First-principles data

## cubic titanium orthosilicate in F$\bar{4}$3m
GGA-PBEsol results
lowest optical phonon at the zone centre (negative if imaginary): 17.80 cm⁻¹
mean electronic relative permittivity: 2.597
long-wavelength refractive index (mean over directions): 1.612
birefringence (extraordinary less ordinary index): 0.000

## trigonal Ge$_3$Pt$_2$ in P$\bar{3}$m1
PET-OMAD-S (machine-learned potential) results
remark: without LO-TO splitting
highest zone-center phonon: 192 cm⁻¹

## Ga2AlN3 in P3m1
PET-OMAD-S (machine-learned potential) results
elastic constant C44: 89.53 GPa
Poisson's ratio (Hill average): 0.264
Vickers hardness (empirical estimate): 15.70 GPa
longitudinal speed of sound in a polycrystal: 7.892 km/s
transverse speed of sound in a polycrystal: 4.470 km/s
elastic Debye temperature: 663.7 K

## pyrite FeS2 in Pa-3, at 10 GPa
GLLB-SC results
calculated smallest direct gap: 1.484 eV

## trigonal AlBaHSi in P3m1
GGA-PBEsol results
shear modulus (Hill average): 41.31 GPa
Young's modulus (Hill average): 98.59 GPa
elastic constant C11: 136.1 GPa
elastic constant C12: 33.34 GPa
elastic constant C13: 27.60 GPa

## trigonal Ag$_3$Sb in P$\bar{3}$m1
CHGNet 0.3.0 (machine-learned potential) results
volume: 20.7 Å³ per atom
measured: Ag3Sb (Pmm2): volume 18.93 Å³/atom (diffraction)

## tetragonal As$_2$BGa$_2$Sb in I$\bar{4}$m2
DFT-LDA results
remark: doubtful
density of states within about 0.2 eV of the Fermi level: 0.052 states/eV per atom

## AlB2-type MgB2 in P6/mmm, +1.6% uniaxial strain along [0001]
r²SCAN results
resistivity times mean free path, ρλ (in the basal plane): 8.538 10⁻¹⁶ Ω m²
resistivity times mean free path, ρλ (along c): 12.08 10⁻¹⁶ Ω m²
energy relative to the unstrained cell: 1.994 meV/atom
uniaxial stress, positive in tension: 4.033 GPa

## tetragonal P$_2$Ru$_2$Sr in I4/mmm
GGA-PBEsol results
elastic constant C33: 81.90 GPa
elastic constant C44: 42.08 GPa
Poisson's ratio (Hill average): 0.240
longitudinal speed of sound in a polycrystal: 5.146 km/s
transverse speed of sound in a polycrystal: 3.009 km/s
elastic Debye temperature: 380.6 K

## rock-salt CaTe in Fm-3m, at 1.5 GPa
HSE06@PBE results
calculated smallest direct gap: 3.498 eV

## hexagonal Ga$_2$Y in P6/mmm
PET-OMat-S (machine-learned potential) results
volume: 21.1 Å³ per atom
measured: volume 21.10 Å³/atom (diffraction)

## perovskite KMgF3 in Pm-3m
WC results
formation energy: -3.29 eV per atom